Calculated properties

Q: What does PBE+D3(BJ) give for ordered In0.5Ga0.5Te (space group P-6m2)?
A: The GH is 15.17 GPa, the Young's modulus (Voigt–Reuss–Hill average) is 37.85 GPa, the elastic constant C11 is 60.05 GPa, the elastic constant C12 is 18.11 GPa and the elastic constant C13 is 11.88 GPa.

As measured, PbSe (Fm-3m) has a shear modulus of 25.3 GPa (300 K, ultrasonic pulse-echo), a Young's modulus of 64.8 GPa, a C11 of 117.8 GPa (cubic, single crystal, 298 K), a C12 of 19.3 GPa (rock salt, 298 K), a C44 of 15.9 GPa (300 K) and a Poisson's ratio of 0.28.
Q: What does GFN1-xTB (tight binding) give for clausthalite (PbSe)?
A: The GH is 48.78 GPa, the Young's modulus (Voigt–Reuss–Hill average) is 125.3 GPa, the elastic constant C11 is 289.7 GPa, the elastic constant C12 is 0.47 GPa, the elastic constant C44 is 18.60 GPa and the isotropic Poisson ratio (VRH) is 0.284.

Q: What does PET-OMat-S+D3(BJ) (machine-learned potential) give for WV2MoO10 (space group P-4)?
A: The GH is 33.94 GPa, the Young's modulus (Voigt–Reuss–Hill average) is 67.35 GPa, the elastic constant C11 is 105.8 GPa, the elastic constant C12 is -28.95 GPa, the elastic constant C13 is 5.55 GPa and the elastic constant C33 is 34.26 GPa.

Q: What does LDA give for PtS2 (space group P-3m1)?
A: The GH is 62.41 GPa, the Young's modulus (Voigt–Reuss–Hill average) is 150.8 GPa, the elastic constant C11 is 264.4 GPa, the elastic constant C12 is 81.76 GPa, the elastic constant C13 is 48.54 GPa and the elastic constant C33 is 69.28 GPa.

Q: What does r2SCAN give for HfSe2 (space group P21/c)?
A: The GH is 38.27 GPa and the Young's modulus (Voigt–Reuss–Hill average) is 95.80 GPa.

Task: estimate the MACE-MPA-0 (machine-learned potential) result for GaIn2N2As (space group P3m1).
Answer: GH 33.77 GPa, Young's modulus (Voigt–Reuss–Hill average) 89.73 GPa, elastic constant C11 148.0 GPa, elastic constant C12 63.97 GPa, elastic constant C13 55.31 GPa and elastic constant C33 140.7 GPa

When Si (Fd-3m) is measured, the shear modulus is 66.2 GPa, the Young's modulus is 165 GPa (bulk), the C11 is 165 GPa (diamond, Brillouin scattering of the LA mode), the C12 is 64 GPa (single crystal, 300 K) and the C44 is 80 GPa (cubic).
Q: What does PBE give for diamond cubic Si (space group Fd-3m)?
A: The GH is 62.31 GPa, the Young's modulus (Voigt–Reuss–Hill average) is 151.5 GPa, the elastic constant C11 is 152.8 GPa, the elastic constant C12 is 56.72 GPa and the elastic constant C44 is 74.14 GPa.

Task: estimate the SevenNet-l3i5 (machine-learned potential) result for Ga2AlP3 (space group I-4m2).
Answer: GH 40.06 GPa, Young's modulus (Voigt–Reuss–Hill average) 102.6 GPa, elastic constant C11 139.9 GPa, elastic constant C12 33.14 GPa, elastic constant C13 60.79 GPa and elastic constant C33 113.2 GPa

When ZnO (P63mc) is measured, the shear modulus is 46 GPa (polycrystal, 298 K), the Young's modulus is 129 GPa (approximate, value used for microwire), the C11 is 209.7 GPa (single crystal, 300 K), the C12 is 121.1 GPa (single crystal), the C13 is 104 GPa (zincite, single crystal, 298 K) and the C33 is 210.9 GPa (single crystal, 300 K).
Q: What does PET-OMAD-S (machine-learned potential) give for wurtzite ZnO (space group P6_3mc)?
A: The GH is 38.40 GPa, the Young's modulus (Voigt–Reuss–Hill average) is 105.7 GPa, the elastic constant C11 is 196.6 GPa, the elastic constant C12 is 123.2 GPa, the elastic constant C13 is 106.6 GPa and the elastic constant C33 is 217.4 GPa.

Task: estimate the PET-OMat-S (machine-learned potential) result for LaNiAl3 (space group I4mm).
Answer: GH 43.89 GPa, Young's modulus (Voigt–Reuss–Hill average) 111.7 GPa, elastic constant C11 138.8 GPa, elastic constant C12 36.45 GPa, elastic constant C13 65.74 GPa and elastic constant C33 126.3 GPa

Task: estimate the PET-OMat-S (machine-learned potential) result for SnSi5Ge6 (space group P3m1).
Answer: GH 42.79 GPa, Young's modulus (Voigt–Reuss–Hill average) 105.4 GPa, elastic constant C11 127.0 GPa, elastic constant C12 37.80 GPa, elastic constant C13 26.84 GPa and elastic constant C33 152.0 GPa

Task: estimate the GFN1-xTB (tight binding) result for ZnGa6SiN8 (space group Pm).
Answer: GH 50.13 GPa, Young's modulus (Voigt–Reuss–Hill average) 127.9 GPa, isotropic Poisson ratio (VRH) 0.275, vL (polycrystal) 5.640 km/s, transverse sound velocity vt of the polycrystalline aggregate 3.140 km/s and Debye temperature from elastic wave velocities 445.8 K

When ZnSe (F-43m) is measured, the shear modulus is 29.1 GPa, the Young's modulus is 70 GPa (polycrystal, CVD), the C11 is 82.6 GPa (cubic), the C12 is 52.4 GPa (zinc blende) and the C44 is 44 GPa (cubic, 293 K).
Q: What does PBE+D3(BJ) give for zinc-blende ZnSe (space group F-43m)?
A: The GH is 27.34 GPa, the Young's modulus (Voigt–Reuss–Hill average) is 71.64 GPa, the elastic constant C11 is 85.06 GPa, the elastic constant C12 is 51.76 GPa and the elastic constant C44 is 38.12 GPa.

Q: What does CHGNet 0.3.0 (machine-learned potential) give for WMoO6 (space group P4/mmm)?
A: The GH is 93.65 GPa, the Young's modulus (Voigt–Reuss–Hill average) is 242.8 GPa, the elastic constant C11 is 322.2 GPa, the elastic constant C12 is 226.7 GPa, the elastic constant C13 is 49.41 GPa and the elastic constant C33 is 493.4 GPa.

Q: What does SevenNet-l3i5 (machine-learned potential) give for Ti4TaGa4Al (space group C2/m)?
A: The GH is 30.19 GPa, the Young's modulus (Voigt–Reuss–Hill average) is 83.38 GPa, the isotropic Poisson ratio (VRH) is 0.381, the vL (polycrystal) is 4.720 km/s, the transverse sound velocity vt of the polycrystalline aggregate is 2.070 km/s and the Debye temperature from elastic wave velocities is 276.2 K.

Q: What does LDA give for LuSi2TaO8 (space group I-4m2)?
A: The GH is 108.5 GPa, the Young's modulus (Voigt–Reuss–Hill average) is 282.7 GPa, the elastic constant C11 is 454.1 GPa, the elastic constant C12 is 72.51 GPa and the elastic constant C13 is 150.4 GPa.

Task: estimate the PBEsol result for ordered HfGe0.5Si0.5O4 (space group I-4m2) (on the lattice of Hf2SnSiO8).
Answer: GH 83.22 GPa, Young's modulus (Voigt–Reuss–Hill average) 214.1 GPa, elastic constant C11 310.1 GPa, elastic constant C12 53.02 GPa, elastic constant C13 115.7 GPa and elastic constant C33 325.9 GPa

Q: What does PBEsol give for Cd3SeTe2 (space group P3m1) (on the lattice of Hg3SeTe2)?
A: The GH is 14.60 GPa, the Young's modulus (Voigt–Reuss–Hill average) is 39.16 GPa, the elastic constant C11 is 64.23 GPa, the elastic constant C12 is 30.83 GPa and the elastic constant C13 is 27.49 GPa.

Task: estimate the MACE-MPA-0 (machine-learned potential) result for Sr2TaSnO6 (space group Fm-3m).
Answer: GH 65.02 GPa, Young's modulus (Voigt–Reuss–Hill average) 163.5 GPa, elastic constant C11 228.7 GPa, elastic constant C12 54.13 GPa, elastic constant C44 53.31 GPa and isotropic Poisson ratio (VRH) 0.257

Q: What does rev-vdW-DF2 give for α-MoTe2 (at 1 GPa)?
A: The GH is 35.97 GPa, the Young's modulus (Voigt–Reuss–Hill average) is 86.67 GPa, the elastic constant C11 is 133.4 GPa, the elastic constant C12 is 34.72 GPa and the elastic constant C13 is 17.93 GPa.

Task: estimate the PET-OMat-S (machine-learned potential) result for TiSi4C5 (space group P3m1).
Answer: GH 107.7 GPa, Young's modulus (Voigt–Reuss–Hill average) 272.1 GPa, elastic constant C11 408.1 GPa, elastic constant C12 100.7 GPa, elastic constant C13 63.39 GPa and elastic constant C33 451.1 GPa

Q: What does SevenNet-l3i5 (machine-learned potential) give for TaAs (space group P6_3mc)?
A: The GH is 33.41 GPa, the Young's modulus (Voigt–Reuss–Hill average) is 93.75 GPa, the relative energy vs. the I41md polymorph is 554.6 meV/atom, the isotropic Poisson ratio (VRH) is 0.403, the vL (polycrystal) is 4.474 km/s and the transverse sound velocity vt of the polycrystalline aggregate is 1.803 km/s.

Q: What does PET-OMat-S (machine-learned potential) give for TiCrN (space group Cmmm)?
A: The GH is 90.57 GPa and the Young's modulus (Voigt–Reuss–Hill average) is 236.9 GPa.

Q: What does PET-OMat-S (machine-learned potential) give for CoCuAl2 (space group P4/mmm)?
A: The GH is 66.28 GPa, the Young's modulus (Voigt–Reuss–Hill average) is 171.8 GPa, the elastic constant C11 is 192.6 GPa, the elastic constant C12 is 115.9 GPa, the elastic constant C13 is 120.9 GPa and the elastic constant C33 is 164.1 GPa.